## SnGeO₄ (001) surface (space group P2/c, No. 13), 5.1 Å film
DFT-PBE results
specific surface energy: 0.9 J/m^2

## CdI₂O₆ (space group P2₁2₁2₁, No. 19)
SevenNet-0+D3(BJ) (machine-learned potential) results
V/N: 15 Å³/atom
experiment: volume = 15.86 Å³/atom (diffraction)

## cobalt ferrite (space group Fd3̄m, No. 227), chromium replacing cobalt, 25% Cr
DFT-PBEsol results
remark: doubtful: the run may have ended in a false, metastable or unconverged electronic or spin state
DOS within ~0.4 eV of EF: 0.902 states/eV per atom
spin polarisation near the Fermi level: -53.96 %
largest on-site spin moment: 2.375 μB

## CrB-type CaSi (space group Cmcm)
DFT-PBEsol results
V/N: 23 Å³/atom
experiment: volume = 24.22 Å³/atom (diffraction)

## SnGeSeTe (space group Pm), sheet, 1 layer
r2SCAN+rVV10 results
cleavage energy: 0.4 J/m^2

## aluminum nitride (space group F4̄3m, No. 216)
PET-OMAD-S (machine-learned potential) results
V/N: 10 Å³/atom
experiment: AlN (P63mc): volume = 10.43 Å³/atom (diffraction)

## Ga₃PAs₂ (space group Pmn2₁, No. 31)
HSE06@PBE results
theoretical min. direct gap: 1.716 eV

## Ru₅Ir (space group R32, No. 155), platinum replacing iridium, 1 in 4
LAK results
remark: doubtful: it includes the strain energy of another functional's geometry
energy of substitution: 0.3 eV